Calculated properties

With LDA, we obtain for the (100) surface of AuGa (space group Pnma) (9.3 Å film) a work function of 4.6 eV. Calculations on a 2D sheet of beta-Nb3Br8 (1L nanosheet) with PW91 yield a work function of 4.2 eV. With PBE+D3(BJ), we obtain for a 2D sheet of 2H-TaS2 (space group P63/mmc, no. 194) (number of layers: 3) a work function of 6.0 eV. When TaS2 (P63/mmc) is measured, the work function is 5.6 eV. With LDA, we obtain for a sheet of NbW2S3Se3 (space group Cm) (1 layer) a work function of 5.7 eV. Calculations on the (10-11) facet of trigonal Te (9.5 Å thick) with GGA-PBEsol yield a work function of 4.4 eV. When Te (P3121) is measured, the work function is 4.8 eV (approximate value). With r2SCAN+rVV10, we obtain for the (11-20) facet of NiTeSe (space group P3m1, no. 156) (9.2 Å thick) a work function of 4.9 eV. With GGA-PBEsol, we obtain for the (010) facet of Au2Ag intermetallic (space group Immm, no. 71) (10.2 Å thick) a work function of 4.8 eV. With r²SCAN, we obtain for the (110) facet of ThCoGa4 intermetallic (space group Cmcm, no. 63) (8.0 Å thick) a work function of 3.7 eV. With WC, we obtain for the (11-20) facet of Mn2SbBi (space group P-6m2, no. 187) (8.4 Å thick) a work function of 4.2 eV. With LDA, we obtain for the (010) facet of NbW intermetallic (space group Cmmm, no. 65) (11.4 Å thick) a work function of 4.9 eV. With PBE+D2, we obtain for a 2D sheet of nickel gallium sulfide NiGa2S4 (space group P-3m1, no. 164) (number of layers: 2) (remark: not the ground state; doubtful) a work function of 4.4 eV. Calculations on a sheet of VSnS4 (space group C2/m) (1 layer) with rVV10 (remark: doubtful: the cells may differ in a second way, such as a distortion that only some of them made, so their differences needn't come from the stated change) yield a work function of 6.2 eV. Calculations on the (010) surface of HfMoAs4 (space group Cm) (10.1 Å film) with r²SCAN yield a work function of 4.5 eV. With LDA, we obtain for the (100) facet of Mg2Hg intermetallic (space group Pnma, no. 62) (9.2 Å thick) a work function of 3.0 eV. With r²SCAN, we obtain for the (100) surface of W2MoSi6 (space group Fmmm) (9.1 Å film) a work function of 4.3 eV. Calculations on the (110) facet of L10 CoPt (11.3 Å thick) with GGA-PBEsol yield a work function of 5.2 eV.